DFT results

[LDA] rock-salt VN: cell volume per atom = 8.2 Å³ per atom; vs measured: volume 8.79 Å³/atom (diffraction)
[LDA] calcium iron antimonide (CaFe4Sb12) (Im-3): magnetic moment per atom = 0.11 μ_B/atom
[PBE+D3] delafossite InCuO2: cell volume per atom = 13.9 Å³ per atom; vs measured: volume 13.60 Å³/atom (diffraction)
[PBE+D3] C14 Os2Sc: heat of formation = -0.37 eV per atom
[r2SCAN0] rhombohedral B4C: C33 = 570 GPa, C44 = 164 GPa, C66 = 214 GPa
[vdW-DF3-opt2] A15 V3Ir (Pm-3n): heat of formation = -0.50 eV per atom
[HSE06+D3] AlTa4C3 MAX phase: orientation-averaged shear modulus G = 179 GPa, polycrystalline elastic modulus E = 443 GPa, ν_iso = 0.235, C11 = 537 GPa, C12 = 156 GPa, C13 = 155 GPa; vs measured: shear modulus 132 GPa (β, 413 MAX phase), Young's modulus 324 GPa, Poisson's ratio 0.23 (β)
[AM05] full-Heusler SnZrNi2: cell volume per atom = 15.1 Å³ per atom; vs measured: volume 15.45 Å³/atom (diffraction)
[HSE06+D3] Magnéli phase V4O7: heat of formation = -2.63 eV per atom; vs measured: formation enthalpy -2692 kJ/mol (powder, 298.15 K, combustion calorimetry)
[optB86b-vdW] alpha-MoMnO4: cell length a = 10.444 Å, b-axis length = 9.441 Å, cell parameter along the c axis = 7.134 Å, β = 107.10 deg; vs measured: a = 10.469, b = 9.516, c = 7.143 Å (single crystal, single-crystal X-ray diffraction, on the paper's own axes)
[rVV10] perovskite MgKF3 (remark: without LO-TO splitting): maximum zone-center phonon frequency (no LO-TO splitting) = 467 cm^-1; vs measured: highest zone-centre phonon 457 cm⁻¹ (at room temperature, by far-infrared reflectivity, on a single crystal)
[optB86b-vdW] Cd12Ge17B8O58 (P-4): cell volume per atom = 11.2 Å³ per atom; vs measured: volume 11.02 Å³/atom (293 K, diffraction)
[HSEsol] rhombohedral GeTe: cell volume per atom = 26.5 Å³ per atom; vs measured: GeTe (Fm-3m): volume 27.27 Å³/atom (diffraction)
[optB88-vdW] zirconium chloride (ZrCl3) (P63/mcm): cell volume per atom = 26.4 Å³ per atom; vs measured: ZrCl3 (C2/m): volume 40.84 Å³/atom (diffraction)
[r2SCAN+D3] B2S3-I: heat of formation = -0.48 eV per atom; vs measured: formation enthalpy -60.3 kcal/mol (298.15 K, crystalline)
[vdW-DF2] InO3H3 (R-3): cell volume per atom = 9.9 Å³ per atom